First-principles data

[DFT-PBEsol] dhcp Al, neutral N interstitial, 48-atom host supercell, chemical potentials taken from the elemental phases (remark: doubtful: it includes the strain energy of another functional's geometry): formation energy = -0.9 eV
[DFT-PBEsol] monoclinic In2 Sn1 (C2/m): unit cell dimension a = 5.687 Å, b = 3.328 Å, c lattice constant = 8.137 Å, density = 7.516 g/cm³, mean nearest-neighbour distance = 3.284 Å, angle between the a and c axes of the conventional cell = 92.05 °
[DFT-r2SCAN] tetragonal Pb1 Se5 Sn4 (110) (I4/mmm), t_film = 6.0 Å: electron affinity (EA) = 3.2 eV
[PBEsol+D3(BJ)] rock-salt CsF (Fm-3m), neutral H interstitial, F-rich limit, 32-atom supercell (remark: doubtful: it includes the strain energy of another functional's geometry): formation energy = 3.0 eV
[DFT-r2SCAN] trigonal O2 Sn1 (0001) (P3₂21), t_film = 14.6 Å: electron affinity (EA) = 5.5 eV; vs experiment: O2 Sn1 (P42/mnm): electron affinity = 4.3 eV
[DFT-PBEsol] hexagonal Mn3 Sn1 (0001) (P6₃/mmc), t_film = 6.4 Å: E_surf = 2.0 J/m2
[RPBE] rhombohedral Ni1 O1 (R-3m), neutral F interstitial, O-rich limit, 28-atom supercell (remark: doubtful: it includes the strain energy of another functional's geometry): formation energy = 3.2 eV
[PBE+D3(BJ)] Hf3SSe5 (Cm) (remark: doubtful): conduction-band effective mass = 0.43 m_0
[WC] Mo3Sb7 (Im-3m): D(E) averaged from about 0.4 eV below to about 0.4 eV above EF = 0.840 states/eV per atom
[PBE+D3] BiSbS2I2 (Pmn21): ΔHf = -0.5 eV/atom
[DFT-PBE] B1 HfC (001), t_film = 4.6 Å: vacuum work function = 3.1 eV; vs experiment: HfC (Fm-3m): work function = 3.4 eV
[DFT (LDA)] orthorhombic ordered Zr₀.₅Ti₀.₅Si₂ (010) (Amm2), t_film = 3.6 Å (remark: doubtful: it includes the strain energy of another functional's geometry): E_surf = 2.3 J/m2
[r2SCAN+rVV10] trigonal Cd1 S1 Se1 Zn1 (P3m1): average volume per atom = 24 Å3/atom
[PBE+D3] tetragonal SnO, 2D sheet, 2L: theoretical band gap Eg = 1.2 eV; vs experiment: SnO (P4/nmm): optical gap = 4.2 eV (nanostructure, 1 layer, electron energy-loss onset)
[DFT-r2SCAN] Na3OCl (Pm-3m), neutral Cl vacancy, 40-atom cell, from the pure elements: formation energy = 4.9 eV
[MACE-MPA-0 (machine-learned potential)] trigonal Ga2 N1 P1 (P3m1), Si incorporated on the N sublattice (site 1 of 2), 1 in every 8 substituted: substitution energy E_sub = 1.3 eV